Computed values

When the (221) surface plane of MgNb<sub>2</sub>Si<sub>2</sub> (P4/mbm) is calculated with r2SCAN meta-GGA, the surface energy γ is 2.01 J/m².
When LiGeBS<sub>4</sub> (I-4) is calculated with r2SCAN meta-GGA, the formation energy per atom is -0.70 eV atom⁻¹.
We ran r2SCAN meta-GGA on CoB (Pnma) and found that its volume per atom is 7.5 A^3/atom. Experimentally, it has a volume of 7.86 Å³/atom (diffraction).
We ran derived from first-order quasi-harmonic phonons in HSE06 (with r2SCAN's k-mesh correction) on Sc<sub>4</sub>Hf<sub>2</sub>Si<sub>6</sub>O<sub>19</sub>N<sub>2</sub> (C2/m) and found that its thermoelastic relaxation strength Δ<sub>TE</sub> (HSE06, T = 300 K) is 1.16 parts per thousand.
When the (310) surface of Ba4Bi2Te (I-42d) is calculated with r2SCAN+rVV10 (remark: may be polar), the surface energy γ is 0.65 J/m².
We ran r2SCAN meta-GGA on Zr<sub>3</sub>Nb<sub>2</sub>Ir<sub>3</sub> (P6<sub>3</sub>/mcm) and found that its density is 11.67 g/cm³, its E<sub>hull</sub> (compound itself excluded from the hull) is -1 meV/atom, its atomisation energy per atom is 7.18 eV atom⁻¹ and its total density of states (TDOS) at E<sub>F</sub> is 0.85 per eV per atom.
We ran r2SCAN+rVV10 on Ag<sub>3</sub>AuIn<sub>2</sub>Ga<sub>2</sub>Te<sub>8</sub> (P-4) and found that its compression modulus is 49 GPa.
We ran r2SCAN meta-GGA on the (103) surface plane of BaCu<sub>4</sub>Al<sub>4</sub> (I4/mmm) and found that its surface energy γ is 0.99 J/m².
When Tl<sub>4</sub>AgGaTe<sub>4</sub> (P-42m) is calculated with r2SCAN meta-GGA, the magnetization M is 0.00 Bohr magnetons per atom.
We ran G0W0 from r2SCAN, with spin-orbit coupling where it matters, at 300 K on TiSn3O8 (Pc) (start: r²SCAN, carriers: electrons) and found that its G0W0 electron density-of-states effective mass is 0.51 m_e.
We ran r2SCAN+rVV10 on Sb<sub>8</sub>Se<sub>3</sub>S<sub>9</sub> (P-1) and found that its volume per atom is 25.4 A^3/atom.
When Cu5HgSn2Te4Se4 (P2) is calculated with r2SCAN meta-GGA, the formation energy per atom is -0.25 eV atom⁻¹.
When TiCdAl<sub>38</sub>Sb<sub>40</sub> (P-4) is calculated with r2SCAN+rVV10, the volume per atom is 29.4 A^3/atom.
We ran r2SCAN+rVV10 on Li2MgSe2 (P42/nmc) and found that its compression modulus is 41 GPa.
When CuPt<sub>3</sub>O<sub>4</sub> (Cmmm) is calculated with r2SCAN+U (remark: the magnetic order is undecided), the magnetization M is 0.07 Bohr magnetons per atom.
When thionyl fluoride (SOF<sub>2</sub>) (Pmn2<sub>1</sub>) is calculated with HSE06 hybrid DFT, the calculated band gap E<sub>g</sub> is 7.08 eV.